Computed values

Calculations on Mg2Si2GeO8 in C2, #5 with r²SCAN yield a volume of 9.4 Å³/atom.
With PBEsol, we obtain for Zn4STe3 in P3m1, #156 (remark: without LO-TO splitting) a highest zone-center phonon of 304 cm-1.
Calculations on AgKSe in P4/nmm, #129 ([001]–[110] shear strain: +5.4%) with HSE06 yield a lowest optical phonon at the zone centre (negative if imaginary) of 50.18 cm⁻¹.
Calculations on GaIn3Sb4 in R-3m, #166 with PET-OMat-S (machine-learned potential) yield a bulk modulus of 48 GPa.
With r²SCAN, we obtain for Ti2SiGe in Cmmm, #65 a volume of 15.2 Å³/atom.
Calculations on CrTiN2 in P4/mmm, #123 with BEEF-vdW yield a volume of 9.3 Å³/atom.
With OFR2, we obtain for Mn3Nb2Si in R-3m, #166 a magnetic moment of 0.51 μB/atom.
With PBEsol, we obtain for SrNi2Si in R-3m a resistivity at 300 K of 11.0 μΩ cm.
Calculations on CClN in Pmmn, #59 (pressurized to 3 GPa) with G0W0+BSE (remark: doubtful: the result may have an error that comes from the set-up or the analysis) yield a binding energy of the lowest direct exciton of 2.925 eV and an energy of the lowest bright exciton of 6.982 eV.
Experiment gives unstrained Ti2Nb (phase not stated) a band gap of 0 eV (a metal, no gap). Calculations on Ti2Nb in Fd-3m, #227 (in the NbV2 lattice) with HSE06 yield a calculated band gap of 0.00 eV.
Calculations on EuMn2Sb2 in P3m1 with PBEsol (remark: doubtful) yield a density of 6.862 g/cm³, a lattice constant c of 7.353 Å and a mean distance from the Eu site to its 6 nearest neighbours of 3.176 Å.
With SevenNet-0 (machine-learned potential), we obtain for SrSbBiO6 in P312 a formation energy of -1.67 eV/atom.
Calculations on InTaO4 in C2/m with HSE06 yield a formation energy of -2.42 eV/atom.
With HSE06, we obtain for BiCaKI6 in P312, #149 a calculated smallest direct gap of 3.680 eV.
Calculations on ZrRb2ClI3Br2 in Cm, #8 with LDA yield a volume of 34.0 Å³/atom.
With PET-MAD-S 1.6 (machine-learned potential), we obtain for Hg2Li2TeSe in C2/m, #12 a lowest optical phonon at the zone centre (negative if imaginary) of 23.65 cm⁻¹.
With Hartree-Fock, we obtain for YLiS2 in I41/amd, #141 a calculated smallest direct gap of 9.274 eV.
In experiments on unstrained Ge (Fd-3m), the volume is 22.63 Å³/atom (diffraction). With Tersoff (force field), we obtain for 4H-germanium in P63/mmc, #194 (under biaxial strain of +2.4% in the (11-20) plane) a volume of 23.5 Å³/atom.
Calculations on CaCdOS in P63mc with AM05 yield a calculated band gap of 1.77 eV.
Calculations on Zn2LiNaCs2Se4 in C222, #21 with optB88-vdW yield an electron effective mass of 0.19 m_e.
Calculations on AuMoZrHf in F-43m, #216 with PBEsol yield a bulk modulus of 168 GPa.
With PBEsol, we obtain for SnHgCu2Se2Te2 in Fmm2, #42 (under uniaxial strain of +0.5% in the [010] direction) a volume of 26.8 Å³/atom.
Calculations on WSc in P4/nmm, #129 with PBEsol (remark: without LO-TO splitting) yield a highest zone-center phonon of 242 cm-1.
In experiments on unstrained PtCu3 (disordered fcc (A1), Fm-3m), the band gap is 0 eV (metallic, no gap). Calculations on PtCu3 in C2/m (on the lattice of PtAu3) with HSE06 yield a calculated band gap of 0.00 eV.
Calculations on Ga7NAs6 in R3, #146 with GW (G₀W₀@r²SCAN) yield a calculated band gap of 1.23 eV.
Calculations on In6N2P3As in P3m1, #156 with PET-MAD-S 1.6 (machine-learned potential) yield a lowest optical phonon at the zone centre (negative if imaginary) of 31.25 cm⁻¹.
With r²SCAN, we obtain for CdZr5 in Cmmm, #65 a volume of 22.6 Å³/atom.
In experiments on TaGeSi (phase not stated), the band gap is 0 eV (metallic, no gap). With HISS+SOC, we obtain for TaGeSi in Cmmm, #65 a calculated band gap of 0.00 eV.
Calculations on GaNb2TiC3 in R3m, #160 with PBEsol+DMFT yield a calculated band gap of 0.00 eV.
Measurements on Rb3BAs2 (C2/c) find a = 9.772, b = 9.443, c = 9.649 Å (on the paper's own axes) and a density of 3.334 g/cm³ (monoclinic, single crystal, X-ray density). With r²SCAN, we obtain for Rb3BAs2 in C2/c, #15 a lattice constant a of 9.790 Å, a lattice constant b of 9.471 Å, a lattice constant c of 9.680 Å, a density of 3.310 g/cm³, a mean distance to the nearest neighbour of 2.597 Å and a β of the conventional cell of 111.2 °.
Calculations on GaIn6As7 in R3m, #160 with PBEsol yield a volume of 27.4 Å³/atom.
With TASK, we obtain for Hf2TiS6 in P-3m1 (-1% biaxial strain in the (0001) plane) a calculated band gap of 0.94 eV.